First-principles data

According to PBEsol+D3(BJ), calcia [F-43m] has a calculated band gap of 3.40 eV. Experimentally, CaO (Fm-3m) has a band gap of 7.0 eV.

According to SevenNet-0 (machine-learned potential), BaNi₂O₇Sn₂ [I4/mmm] (remark: not the ground state) has a volume of 12.7 Å³/atom.

At the PBEsol level, Ga₂LaTi₂ [I4/mmm] shows a volume of 20.6 Å³/atom.

At the r2SCAN+D3(BJ) level, K₄Sb₂Zn [R-3m] shows a volume of 41.6 Å³/atom.

According to GW (G0W0 from HSE06), ordered BaTe₀.₇₅S₀.₂₅ [Pm-3m] has a calculated smallest valence-to-conduction band gap at the same k-point of 3.075 eV.

According to LDA, AlAsGa₃N₃ [Cm] has a volume of 13.2 Å³/atom.

At the PBEsol level, In₄LuS₈Sc [C2/m] (-3% biaxial (010) strain at constant perpendicular cell length) shows a lowest ω_opt(Γ) (< 0 if imaginary) of 41.82 cm⁻¹.

According to r²SCAN, Hf₂P₆Sc₃Zr [C2/m] has a calculated density of 5.797 g/cm^3, a nearest-neighbor distance averaged over all atoms of 2.628 Å, a cell length a of 6.452 Å, a unit-cell parameter b of 11.17 Å, a lattice parameter c of 6.482 Å and a lattice parameter β (conventional cell) of 109.4 °.

According to SG4, GeIrPdSi [P4mm] has a formation energy from the elements of -0.36 eV per atom.

According to LDA, tetragonal germanium monophosphide has a volume of 17.2 Å³/atom. In experiments on GeP (C2/m), the volume is 20.75 Å³/atom (90 K, diffraction).

According to PBEsol, GaNiY [P-6m2] has a Debye temperature from elastic constants of 274.8 K.

According to rVV10, Br₂O₂SmY [Imma] (+1% (001) biaxial strain) has a maximum site-projected spin moment of 4.956 μB.